First-principles data

orthorhombic BaBr2 [Pnma]
functional: r²SCAN
average volume per atom: 34.5 Å³/atom
observed: volume = 33.90 Å³/atom (diffraction)

Cu12Sb4S13 tetrahedrite
functional: revPBE+D3
average volume per atom: 17.9 Å³/atom
observed: volume = 19.00 Å³/atom (295 K, diffraction)

chalcopyrite CuAlTe2
functional: optB86b-vdW
average volume per atom: 27.6 Å³/atom

Mn3O4 [I41/amd]
functional: B3LYP
average volume per atom: 11.5 Å³/atom
observed: volume = 11.16 Å³/atom (diffraction)

NaCl-type CeS
functional: PBE+D3
average volume per atom: 22.2 Å³/atom
observed: volume = 24.11 Å³/atom (diffraction)

Pb3 Y5 [P63/mcm]
functional: r2SCAN0
average volume per atom: 29.2 Å³/atom

YPtSb [F-43m]
functional: vdW-DF-cx
average volume per atom: 23.4 Å³/atom
observed: volume = 23.05 Å³/atom (diffraction)

Ca1 P2 Zn2 [P-3m1]
functional: PBE0
average volume per atom: 19.2 Å³/atom
observed: volume = 19.31 Å³/atom (diffraction)